* monoclinic ThK<sub>4</sub>Se<sub>4</sub> (C2/m, monoclinic): DFT (PBEsol) (remark: doubtful) hole effective mass (harmonic mean over directions) 1.374 m_0
* rhombohedral InKCl<sub>3</sub> (R3, rhombohedral): r²SCAN+D3(BJ) hole effective mass (harmonic mean over directions) 1.472 m_0
* rhombohedral KClF<sub>6</sub> (R-3m, rhombohedral): vdW-DF3-opt1 (remark: doubtful) hole effective mass (harmonic mean over directions) 4.931 m_0
* triclinic ZnLi<sub>2</sub>Br<sub>2</sub>I<sub>2</sub> (P1, triclinic): DFT (PBEsol) hole effective mass (harmonic mean over directions) 0.995 m_0, isotropic shear modulus μ (Hill approximation) 5.98 GPa, Young's modulus (Voigt–Reuss–Hill average) 15.58 GPa, VRH Poisson's ratio 0.304, longitudinal sound velocity v<sub>l</sub> (polycrystalline) 2.333 km s⁻¹
* CsLiTeBr4Cl2 (C2): HSE06 hybrid DFT (remark: doubtful) hole effective mass (harmonic mean over directions) 4.530 m_0
* tetragonal WZn<sub>3</sub>N<sub>4</sub> (I-42m, tetragonal): r2SCAN meta-GGA (remark: doubtful) hole effective mass (harmonic mean over directions) 0.852 m_0
* orthorhombic Ag<sub>2</sub>RaSiS<sub>4</sub> (I222, orthorhombic), fixed RaAg<sub>2</sub>SiSe<sub>4</sub> cell: r2SCAN meta-GGA hole effective mass (harmonic mean over directions) 0.560 m_0
* hexagonal Ga<sub>2</sub>Al<sub>2</sub>BaO<sub>7</sub> (P6<sub>3</sub>/m, hexagonal), at p = 3 GPa: DFT (PBEsol) hole effective mass (harmonic mean over directions) 2.181 m_0
* trigonal Zn<sub>3</sub>Cd<sub>4</sub>MgS<sub>8</sub> (P3m1, trigonal), ε_[0001] = +1.6%, uniaxial: GLLB-SC hole effective mass (harmonic mean over directions) 0.604 m_0
* cubic ZrBi<sub>12</sub>O<sub>20</sub> (I23, cubic): DFT (PBEsol) hole effective mass (harmonic mean over directions) 0.887 m_0
* rhombohedral PbCdSSe (R3m, rhombohedral): r2SCAN meta-GGA hole effective mass (harmonic mean over directions) 0.765 m_0
* Pb7Se6Te (C2/m): DFT (PBEsol) (remark: doubtful: the gap is so narrow that the bands may be inverted) hole effective mass (harmonic mean over directions) 0.097 m_0
* rhombohedral tungsten disulfide, [1-100], [11-20] shear strain component = +3%: TASK hole effective mass (harmonic mean over directions) 0.669 m_0 [measured: WS2 (single layer, P63/mmc): hole mass = 0.4 m_e (monolayer, film, 110 K, ARPES)]
* orthorhombic ZnAu<sub>2</sub>SiSe<sub>4</sub> (Pmn2<sub>1</sub>, orthorhombic), ε_[001] = -2%, uniaxial: r2SCAN meta-GGA (remark: doubtful) hole effective mass (harmonic mean over directions) 0.641 m_0
* C3H3IO2 (Cmce), at 1 GPa: r²SCAN+rVV10 hole effective mass (harmonic mean over directions) 2.483 m_0
* hexagonal B<sub>2</sub>Cl<sub>3</sub>I<sub>3</sub> (P-6, hexagonal): PBEsol+D3(BJ) (remark: doubtful) hole effective mass (harmonic mean over directions) 2.554 m_0